Simulation summary

compound & symmetry & method & volume [Å^3/atom] & experiment \\
\hline
LaPd3Si & P4mm & r2SCAN & 19 & - \\
K2HgPaI6 & R3 & r2SCAN+rVV10 & 48 & - \\
CrZr2Se4 & C2/m & r2SCAN & 22 & - \\
Na2Li2PaS4 & C2/m & r2SCAN & 22 & - \\
TaFeIrPt & Pmmm & r2SCAN & 15 & - \\
SrCdInGa2 & I-4m2 & r2SCAN & 24 & - \\
Na3Pm2BiTe6 & C2/m & r2SCAN+rVV10 & 32 & - \\
C14H6Br4F4I2N6 & P-1 & r2SCAN+rVV10 & 15 & volume 15.10 Å³/atom (120 K, diffraction) \\
V3CP & Pnma & r2SCAN & 11 & - \\
CaSeF6 & R-3 & r2SCAN & 15 & - \\
C9H9BrO3 & P2_1 & r2SCAN+rVV10 & 10 & volume 11.11 Å³/atom (298 K, diffraction) \\
PdPt4Sb & P-1 & r2SCAN & 16 & - \\